DFT results

formula; symmetry; case; experiment; functional; remark; result
Al8 Cu4 Y1; I4/mmm, #139; -; -; r2SCAN; -; cell volume per atom 15 Å^3/atom
Ge1 O6 Si2; C2, #5; -1.5% uniaxial strain along [001]; -; rigid-ion Morse (force field); -; "E_strain 0.746 meV/atom; uniaxial stress (tension positive) -1.135 GPa"
ordered W₀.₂₅Mo₀.₇₅Se₂; P6̄m2, #187; -0.5% uniaxial strain along [1-100]; -; rev-vdW-DF2; -; calculated lowest direct bandgap 1.297 eV
As2 In3 P1; P3m1, #156; -; -; GFN1-xTB (tight binding); -; bulk modulus K 57 GPa
Au1 Sb1 Sn8; C222, #21; -; -; MACE-MPA-0 (machine-learned potential); -; formation energy per atom 0.0 eV atom⁻¹
PtSe2; -; sheet, +2.4% uniaxial strain in its plane, at right angles to a shortest lattice vector; -; PBEsol; -; E_vac − E_VBM 5.7 eV
pyrite-type OsTe₂; -; -; -; PBE; doubtful; mean density of states in a window of roughly ±0.4 eV centred on EF 0.099 states/eV per atom
SrTiO3; P4mm; at 5 GPa; SrTiO3 (Pm-3m) at ambient pressure: volume = 11.91 Å³/atom (diffraction); PBEsol; -; cell volume per atom 12 Å^3/atom
As3 Ga1 In2; I4̄m2, #119; on the lattice of In2GaSb3; -; PET-OMat-S (machine-learned potential); -; softest optical mode frequency at q = 0 (negative if unstable) 53.32 cm-1
ordered Ge₀.₄Si₀.₆; C2/m, #12; +2% biaxial strain in the (001) plane, other dimensions held; -; PET-MAD-S 1.6 (machine-learned potential); -; "E_strain 9.716 meV/atom; average in-plane stress (tensile positive) 3.509 GPa"
Os; P63/mmc; at 2.5 GPa; -; r2SCAN; -; "mean density of states in a window of roughly ±0.2 eV centred on EF 0.560 states/eV per atom; mean Fermi velocity ⟨vF⟩ 8.324 10⁵ m/s"
Ca3 P2; P3̄m1, #164; -2% uniaxial strain along [11-20]; -; LDA; -; cell volume per atom 24 Å^3/atom
Mn1 Na1 O2; P1̄, #2; -3.6% biaxial strain in the (001) plane, other dimensions held; -; PBEsol; doubtful; calculated band gap 1.1 eV
O3 Pb1 Ru1; Pm3̄m, #221; -; -; PBE; -; cell volume per atom 13 Å^3/atom
AgCuN; P63/mmc; started as P63/mmc; -; PW91; -; mean density of states in a window of roughly ±0.2 eV centred on EF 0.619 states/eV per atom
Al1 Cu2 In1 O4; P3̄m1, #164; -; -; PBE; -; "stiffness matrix element C33 406.8 GPa; stiffness matrix element C44 26.43 GPa; VRH Poisson's ratio 0.347; longitudinal acoustic velocity (polycrystalline average) 5.953 km s⁻¹; polycrystalline transverse sound velocity 2.878 km s⁻¹; Debye temperature from elastic constants 418.5 K"
H1 Li1 Nb1 O6 Ta1; R3, #146; -; -; MACE-MPA-0 (machine-learned potential); -; cell volume per atom 11 Å^3/atom
Li2 Sr1; Fd3̄m, #227; -; -; vdW-DF-cx; -; formation energy per atom 0.0 eV atom⁻¹
ordered Si₀.₅Ge₀.₁₂₅Sn₀.₃₇₅; Cmm2, #35; -; -; PBEsol; -; formation energy per atom 0.1 eV atom⁻¹
Ge1 Hf5 N8; Pm, #6; -; -; PET-OMAD-S+D3(BJ) (machine-learned potential); -; "Hill shear modulus 47.70 GPa; modulus of elasticity (Hill average) 128.8 GPa; VRH Poisson's ratio 0.350; longitudinal acoustic velocity (polycrystalline average) 4.897 km s⁻¹; polycrystalline transverse sound velocity 2.350 km s⁻¹; Debye temperature from elastic constants 320.5 K"
CuPt-ordered InGaP2; R3m; -; -; PBEsol; -; cell volume per atom 23 Å^3/atom
Hf1 Ni2 O6 Ti1; R3, #146; +1.6% biaxial strain in the (0001) plane, other dimensions held; -; PBEsol; -; magnetization M 0.4 μ_B/atom
Cd1 Mg1 O6 Zn4; Cm, #8; -; -; SevenNet-l3i5 (machine-learned potential); -; "Hill shear modulus 34.96 GPa; modulus of elasticity (Hill average) 95.58 GPa; VRH Poisson's ratio 0.367; longitudinal acoustic velocity (polycrystalline average) 5.643 km s⁻¹; polycrystalline transverse sound velocity 2.586 km s⁻¹; Debye temperature from elastic constants 368.2 K"
Bi1 Hf2 Li1 O6; P4/mmm, #123; -; -; r2SCAN; -; cell volume per atom 14 Å^3/atom